First-principles data

1. SiGe (space group #160), (0001) plane strained biaxially by +0.5%: PBE0 (remark: doubtful: the k-points may have missed a band edge, or a crossing of bands) calculated band gap 1.67 eV [experimental value: Si0.5Ge0.5 (alloy, amorphous): optical gap = 1.45 eV (film, hydrogenated a-Si,Ge:H, about 50 at.% Ge, glow discharge, Tauc plot)]
2. Sr2ScNbO6 (space group P4/mmm): GGA-PBE hole mass (harmonic mean over directions) 1.478 m_e
3. Pb2BiNbO6 (space group #25): MACE-MPA-0 (machine-learned potential) (remark: doubtful: it includes the strain energy of another functional's geometry) formation energy -1.76 eV/atom
4. YTaO4 (space group Cmmm): SevenNet-l3i5 (machine-learned potential) bulk modulus 172 GPa
5. GaSe, two-dimensional crystal: GGA-PBEsol calculated band gap 2.10 eV
6. TiO2 (space group #152), (0001) biaxial strain, ε∥ = +2%, ε⊥ = 0: PET-OMAD-S+D3(BJ) (machine-learned potential) energy relative to the unstrained cell 0.680 meV/atom, mean in-plane stress, positive in tension 0.350 GPa
7. MoSiC2 (space group R3m): PET-OMat-S (machine-learned potential) lowest optical phonon at the zone centre (negative if imaginary) 141.8 cm⁻¹
8. CsKSe (space group #216): LDA bulk modulus 18 GPa
9. BaMgOS (space group #63): HSE06@PBE calculated band gap 3.64 eV
10. B1 YAs: GGA-PBEsol density of states within about 0.2 eV of the Fermi level 0.118 states/eV per atom
11. HfSSe, sheet: HSE06 (remark: doubtful) ionization potential 6.17 eV
12. Ir3Ge7-type Mo3Sb7, +1% [111] uniaxial strain: r²SCAN lattice constant a 9.636 Å, density 8.464 g/cm³, mean distance to the nearest neighbour 2.809 Å, shortest distance from Sb to its first shell of neighbours 2.795 Å, longest distance from Sb to its first shell of neighbours 3.107 Å, mean transverse strain -0.248 % [experimental value: unstrained Mo3Sb7 (cubic Ir3Ge7-type, Im-3m): a = 9.569 Å (300 K, powder X-ray diffraction)]